DFT (LDA) run on ordered Sn0.75Ge0.25Se (#6), (001)-plane biaxial strain: +1% finished: calculated band-gap energy = 0.6 eV
GW (G0W0 from PBE) run on hexagonal gallium phosphide, under +3.6% shear between [11-20] and [0001] finished: calculated band-gap energy = 2.0 eV; vs measured: GaP (wurtzite, P63mc): band gap 2.13 eV (nanostructure, 4 K)